We ran r2SCAN, harmonic on NbYB4 (P6/mmm) and found that its r2SCAN wavenumber of the lowest Γ-point optical phonon (negative when imaginary) is 193 cm-1, its maximum Γ-point phonon frequency ω_max (r²SCAN, no non-analytic term correction) is 755 cm-1, its lowest cell-doubling phonon frequency (r2SCAN, negative if imaginary) is 125 cm-1, its softest unstable phonon frequency calculated with the r2SCAN functional (negative, or 0 if there is none) is 0 cm-1, its highest r2SCAN phonon frequency is 776 cm-1 and its r²SCAN mean phonon frequency is 472 cm-1.
We ran r2SCAN, harmonic on Sn5Ni4Li (P-6m2) and found that its r2SCAN wavenumber of the lowest Γ-point optical phonon (negative when imaginary) is 63 cm-1, its maximum Γ-point phonon frequency ω_max (r²SCAN, no non-analytic term correction) is 390 cm-1, its lowest cell-doubling phonon frequency (r2SCAN, negative if imaginary) is 34 cm-1, its softest unstable phonon frequency calculated with the r2SCAN functional (negative, or 0 if there is none) is 0 cm-1, its highest r2SCAN phonon frequency is 399 cm-1 and its r²SCAN mean phonon frequency is 167 cm-1.
When K3Pd4Au11 (P6/mmm) (at: L) is calculated with r2SCAN, harmonic, the r2SCAN wavenumber of the lowest Γ-point optical phonon (negative when imaginary) is 41 cm-1, the maximum Γ-point phonon frequency ω_max (r²SCAN, no non-analytic term correction) is 206 cm-1, the lowest cell-doubling phonon frequency (r2SCAN, negative if imaginary) is 15 cm-1, the softest unstable phonon frequency calculated with the r2SCAN functional (negative, or 0 if there is none) is 0 cm-1, the highest r2SCAN phonon frequency is 207 cm-1 and the r²SCAN mean phonon frequency is 103 cm-1.
We ran r2SCAN, harmonic on Bi2OsZr6 (P-62m) and found that its r2SCAN wavenumber of the lowest Γ-point optical phonon (negative when imaginary) is 69 cm-1, its maximum Γ-point phonon frequency ω_max (r²SCAN, no non-analytic term correction) is 221 cm-1, its lowest cell-doubling phonon frequency (r2SCAN, negative if imaginary) is -30 cm-1, its softest unstable phonon frequency calculated with the r2SCAN functional (negative, or 0 if there is none) is -30 cm-1 and its highest r2SCAN phonon frequency is 221 cm-1.
When Al2NaKSe4 (I422) (element: Na) is calculated with r2SCAN+rVV10, harmonic, the r2SCAN wavenumber of the lowest Γ-point optical phonon (negative when imaginary) is 46 cm-1, the maximum Γ-point phonon frequency ω_max (r²SCAN, no non-analytic term correction) is 411 cm-1, the lowest cell-doubling phonon frequency (r2SCAN, negative if imaginary) is 38 cm-1, the softest unstable phonon frequency calculated with the r2SCAN functional (negative, or 0 if there is none) is 0 cm-1, the highest r2SCAN phonon frequency is 435 cm-1 and the r²SCAN mean phonon frequency is 173 cm-1.
When NbRbCl6 (R-3) (element: Rb) is calculated with r2SCAN+rVV10, harmonic, the r2SCAN wavenumber of the lowest Γ-point optical phonon (negative when imaginary) is 51 cm-1, the maximum Γ-point phonon frequency ω_max (r²SCAN, no non-analytic term correction) is 368 cm-1, the lowest cell-doubling phonon frequency (r2SCAN, negative if imaginary) is 33 cm-1, the softest unstable phonon frequency calculated with the r2SCAN functional (negative, or 0 if there is none) is 0 cm-1, the highest r2SCAN phonon frequency is 383 cm-1 and the r²SCAN mean phonon frequency is 161 cm-1.
We ran r2SCAN+rVV10, harmonic on 2H-tungsten disulfide (P6_3/mmc) and found that its r2SCAN wavenumber of the lowest Γ-point optical phonon (negative when imaginary) is 25 cm-1, its maximum Γ-point phonon frequency ω_max (r²SCAN, no non-analytic term correction) is 442 cm-1, its lowest cell-doubling phonon frequency (r2SCAN, negative if imaginary) is 18 cm-1, its softest unstable phonon frequency calculated with the r2SCAN functional (negative, or 0 if there is none) is 0 cm-1, its highest r2SCAN phonon frequency is 442 cm-1 and its r²SCAN mean phonon frequency is 285 cm-1. As measured, WS2 (P63/mmc) has a highest zone-centre phonon of 438 cm⁻¹ (at 300 K, by infrared reflectance, on a pressed pellet).
We ran r2SCAN, harmonic on AlCa2SbO6 (P2_1/c) (element: Sb) and found that its r2SCAN wavenumber of the lowest Γ-point optical phonon (negative when imaginary) is 132 cm-1, its maximum Γ-point phonon frequency ω_max (r²SCAN, no non-analytic term correction) is 782 cm-1, its lowest cell-doubling phonon frequency (r2SCAN, negative if imaginary) is 97 cm-1, its softest unstable phonon frequency calculated with the r2SCAN functional (negative, or 0 if there is none) is 0 cm-1, its highest r2SCAN phonon frequency is 791 cm-1 and its r²SCAN mean phonon frequency is 378 cm-1.
When LiGe (P4/mmm) is calculated with r2SCAN, harmonic, the r2SCAN wavenumber of the lowest Γ-point optical phonon (negative when imaginary) is 240 cm-1, the maximum Γ-point phonon frequency ω_max (r²SCAN, no non-analytic term correction) is 357 cm-1, the lowest cell-doubling phonon frequency (r2SCAN, negative if imaginary) is 75 cm-1, the softest unstable phonon frequency calculated with the r2SCAN functional (negative, or 0 if there is none) is 0 cm-1, the highest r2SCAN phonon frequency is 397 cm-1 and the r²SCAN mean phonon frequency is 212 cm-1.
We ran r2SCAN, harmonic on SnHgCu2Te4 (I-42m) (element: Cu) and found that its r2SCAN wavenumber of the lowest Γ-point optical phonon (negative when imaginary) is 36 cm-1, its maximum Γ-point phonon frequency ω_max (r²SCAN, no non-analytic term correction) is 187 cm-1, its lowest cell-doubling phonon frequency (r2SCAN, negative if imaginary) is 28 cm-1, its softest unstable phonon frequency calculated with the r2SCAN functional (negative, or 0 if there is none) is 0 cm-1, its highest r2SCAN phonon frequency is 189 cm-1 and its r²SCAN mean phonon frequency is 108 cm-1.
We ran r2SCAN, harmonic on CsCl-type thorium monotelluride (at: M) and found that its r2SCAN wavenumber of the lowest Γ-point optical phonon (negative when imaginary) is 113 cm-1, its maximum Γ-point phonon frequency ω_max (r²SCAN, no non-analytic term correction) is 113 cm-1, its lowest cell-doubling phonon frequency (r2SCAN, negative if imaginary) is 74 cm-1, its softest unstable phonon frequency calculated with the r2SCAN functional (negative, or 0 if there is none) is 0 cm-1, its highest r2SCAN phonon frequency is 128 cm-1 and its r²SCAN mean phonon frequency is 99 cm-1.
When AlAuHf (Pnma) (element: Au) is calculated with r2SCAN, harmonic, the r2SCAN wavenumber of the lowest Γ-point optical phonon (negative when imaginary) is 63 cm-1, the maximum Γ-point phonon frequency ω_max (r²SCAN, no non-analytic term correction) is 345 cm-1, the lowest cell-doubling phonon frequency (r2SCAN, negative if imaginary) is 47 cm-1, the softest unstable phonon frequency calculated with the r2SCAN functional (negative, or 0 if there is none) is 0 cm-1, the highest r2SCAN phonon frequency is 350 cm-1 and the r²SCAN mean phonon frequency is 160 cm-1.